Simulation summary

SCAN+rVV10 run on Cu3Hg2In3Te8 [P-4] (remark: doubtful: it includes the strain energy of another functional's geometry) finished: formation energy per atom = -0.24 eV/atom
DFT-HSE06 run on GeSi3C3Sn [Cm] finished: directionally averaged hole effective mass (harmonic mean) = 0.316 mₑ
DFT-r2SCAN run on fergusonite LuTaO4 [C2/c], -1.5% uniaxial strain along [001], other dimensions held finished: lowest Γ-point phonon frequency excluding acoustic modes (imaginary reported as negative) = 105.8 1/cm, average high-frequency dielectric constant = 4.425, isotropically averaged refractive index n(λ → ∞) = 2.103 [expt.: unstrained LuTaO4 (M'-type fergusonite, P2/a, P2/c): electronic permittivity 4.18 (ceramic, 300 K, infrared reflectivity fit)]
DFT-r2SCAN run on AlGa4As5 [R3m] finished: lowest Γ-point phonon frequency excluding acoustic modes (imaginary reported as negative) = 46.36 1/cm
DFT-HSE06 run on CdGdNiGe2 [F222] finished: N(E) within ~0.4 eV of EF = 0.211 states/eV per atom, spin polarisation near the Fermi level = 2.45 %, maximum atom-resolved spin moment = 7.154 μ_B
DFT-HSE06 run on half-Heusler NbRuSb [F-43m], -2.4% biaxial strain in the (001) plane finished: computed E_gap = 0.90 eV
PET-OMAD-S+D3(BJ) (machine-learned potential) run on Rb3K2AgSb2 [R-3m] finished: elastic stiffness coefficient c44 = 4.49 GPa, Poisson's ratio (Voigt–Reuss–Hill average) = 0.292, speed of sound (longitudinal, polycrystalline) = 2.698 km s⁻¹, isotropic aggregate VS = 1.461 km s⁻¹, Debye temperature derived from elastic moduli = 148.4 K
DFT-r2SCAN run on AlGa2NO7 [Cm] finished: mass density = 4.009 g/cm³, average nearest-neighbor distance ⟨dNN⟩ = 1.614 angstrom, a-axis lattice constant = 6.441 angstrom, unit-cell edge length b = 7.828 angstrom, c-axis length = 4.987 angstrom, conventional-cell β = 105.6 deg
optB88-vdW run on β-GeTe finished: computed E_gap = 0.58 eV [expt.: GeTe (amorphous): optical gap 0.7 eV (298 K, Tauc gap)]
DFT-PBEsol run on Sr6Te4SSe [C2/m] finished: average high-frequency dielectric constant = 5.917, isotropically averaged refractive index n(λ → ∞) = 2.433
TPSS run on KIrS2 [R-3m] finished: N(E) within ~0.2 eV of EF = 0.210 states/eV per atom, mean Fermi velocity ⟨vF⟩ = 2.094 10⁵ m/s
LDA (VWN) run on beta-GaS [P63/mmc], -2.25% uniaxial strain along [0001] finished: computed E_gap = 1.30 eV [expt.: unstrained GaS (P63/mmc): band gap 2.5 eV]
rSCAN run on CsRbPbZn2S4 [Cm] (remark: doubtful: it includes the strain energy of another functional's geometry) finished: mixing energy relative to Cs2PbZn2S4 and Rb2PbZn2S4 in the C2/m structure = 2.672 meV atom⁻¹
rSCAN run on CaScTaAu2 [I-4m2] finished: formation energy per atom = -0.19 eV/atom
DFT-r2SCAN run on Rb2PbZnF6 [Fm-3m], at 2.5 GPa finished: lowest Γ-point phonon frequency excluding acoustic modes (imaginary reported as negative) = -62.82 1/cm, average high-frequency dielectric constant = 2.567, isotropically averaged refractive index n(λ → ∞) = 1.602, signed birefringence (nε − nω) = 0.000
DFT-PBEsol run on SrIr2As2 [I4/mmm] finished: elastic stiffness coefficient c33 = 109.7 GPa, elastic stiffness coefficient c44 = 5.05 GPa, Poisson's ratio (Voigt–Reuss–Hill average) = 0.381
PBEsol+SOC run on BaCo2Ge2 [I4/mmm], on the lattice of CaCo2Ge2 finished: computed E_gap = 0.00 eV
DFT-r2SCAN run on CSi3 [P3m1] finished: lowest Γ-point phonon frequency excluding acoustic modes (imaginary reported as negative) = 79.26 1/cm
DSH run on InGaMo2O8 [P-3m1] finished: computed E_gap = 5.17 eV
PET-OMat-S (machine-learned potential) run on ZrAg5 [Cmmm] finished: average volume per atom = 18.6 Å³ per atom
SevenNet-0 (machine-learned potential) run on Hf2GeAs3 [P-4m2] (remark: without LO-TO splitting) finished: top zone-centre optical mode = 180 1/cm
r2SCAN-L run on AlScN2 [C2/m] finished: computed direct gap Eg,dir = 1.437 eV
r2SCAN+rVV10 run on GeSe [Cmc21], on the lattice of SiSe finished: computed direct gap Eg,dir = 0.965 eV [expt.: unstrained GeSe (Pnma): smallest direct gap 1.15 eV (single crystal, room-temperature absorption)]
DFT-PBEsol run on Hg2STe [P-4m2], +3% biaxial strain in the (001) plane (remark: without LO-TO splitting) finished: top zone-centre optical mode = 202 1/cm